Computed values

trigonal Pd3P2S8 (P-3m1), after r2SCAN+rVV10 structural relaxation by G0W0 from r²SCAN => calculated smallest direct gap 2.73 eV
spinel CdFe2O4, after r2SCAN+U structural relaxation by r²SCAN0 => calculated smallest direct gap 4.82 eV; vs measured: CdFe2O4 (alloy, Fd-3m): smallest direct gap 2.1 eV (film, 130 nm, optical absorption)
cubic spinel CdIn2O4, geometry: r2SCAN by LC-ωPBE => calculated smallest direct gap 7.91 eV
Tm2S3 (Ia-3), on the r2SCAN structure by LC-ωPBE (remark: 4f levels left out) => calculated smallest direct gap 8.10 eV
monoclinic CrP4 (C2/c) by PBE0 => calculated smallest direct gap 1.94 eV
monoclinic KClO3 by vdW-DF-cx => calculated smallest direct gap 5.43 eV; vs measured: band gap 8.0 eV (reflection and photoemission yield spectra)
tetragonal Ba3InS4Cl (I4/mcm), after r2SCAN+rVV10 structural relaxation by HSE06 with spin-orbit coupling => calculated smallest direct gap 3.97 eV
karrooite (MgTi2O5), geometry: r2SCAN by PBE0 => calculated smallest direct gap 5.29 eV; vs measured: band gap 3.6 eV (298 K)
monoclinic LaPO4, geometry: r2SCAN by G0W0 from HSE06 => calculated smallest direct gap 9.86 eV; vs measured: band gap 8.7 eV
rhombohedral ReCl3 (R-3m) by PBE+D3 => calculated smallest direct gap 0.94 eV
orthorhombic BiNbO4 (Pnna) by r²SCAN0 => calculated smallest direct gap 5.52 eV; vs measured: BiNbO4 (P-1): optical gap 3.36 eV (at an unstated temperature, by diffuse reflectance, on a polycrystal)
BaLa2In2Se7 (Pbam), on the r2SCAN+rVV10 structure by G0W0 from PBE => calculated smallest direct gap 1.64 eV
tetragonal Cs2Hg6S7 (P42nm) by optB88-vdW => calculated smallest direct gap 0.63 eV; vs measured: band gap 1.63 eV (tetragonal)
alpha-Zn3P2 by r²SCANh => calculated smallest direct gap 1.21 eV; vs measured: band gap 1.5 eV (tetragonal, direct)
wulfenite (PbMoO4), geometry: r2SCAN by CAM-B3LYP => calculated smallest direct gap 6.78 eV
rhombohedral CdCl2 (R-3m) by PBEsol => calculated smallest direct gap 3.67 eV; vs measured: band gap 6.4 eV (single crystal, near-normal-incidence reflectance)